Formula, Symmetry, expt., Theory, Result
LiMgInTeO6, R3, -, "a calculation of effective masses (r2SCAN on HSE06's structure, without spin-orbit coupling)", minimum eigenvalue of the hole effective-mass tensor 4.68 m_e; mh* along the heaviest direction 8.95 m_e; separation ΔE between the top valence band and the next lower band at the hole band edge 0.13 eV; smallest r2SCAN-calculated vertical energy difference between the electron band and the next band near the CB edge 4.37 eV; closest approach in energy of the top valence band to the next lower band around the VBM 0.00 eV
Cd2ZnTeO6, R3, -, "a calculation of effective masses (r2SCAN on HSE06's structure, without spin-orbit coupling)", minimum eigenvalue of the hole effective-mass tensor 4.02 m_e; mh* along the heaviest direction 8.71 m_e; separation ΔE between the top valence band and the next lower band at the hole band edge 0.10 eV; closest approach in energy of the next band to the lowest conduction band in the vicinity of the CBM 4.19 eV; closest approach in energy of the top valence band to the next lower band around the VBM 0.00 eV
CdZnGe2O6, R3, -, "a calculation of effective masses (r2SCAN on HSE06's structure, without spin-orbit coupling)", minimum eigenvalue of the hole effective-mass tensor 2.49 m_e; mh* along the heaviest direction 6.12 m_e; separation ΔE between the top valence band and the next lower band at the hole band edge 0.20 eV; closest approach in energy of the next band to the lowest conduction band in the vicinity of the CBM 3.85 eV; closest approach in energy of the top valence band to the next lower band around the VBM 0.03 eV; absolute CBM offset between spin channels 0.00 eV
HfSe3, P21/m, "hole mass = 1.17 m_e (along a, nano-ARPES)", "a calculation of effective masses (r2SCAN on HSE06+D3's structure, without spin-orbit coupling)", minimum eigenvalue of the hole effective-mass tensor 0.21 m_e; mh* along the heaviest direction 2.60 m_e; separation ΔE between the top valence band and the next lower band at the hole band edge 0.35 eV; closest approach in energy of the next band to the lowest conduction band in the vicinity of the CBM 0.22 eV; closest approach in energy of the top valence band to the next lower band around the VBM 0.11 eV; absolute CBM offset between spin channels 0.00 eV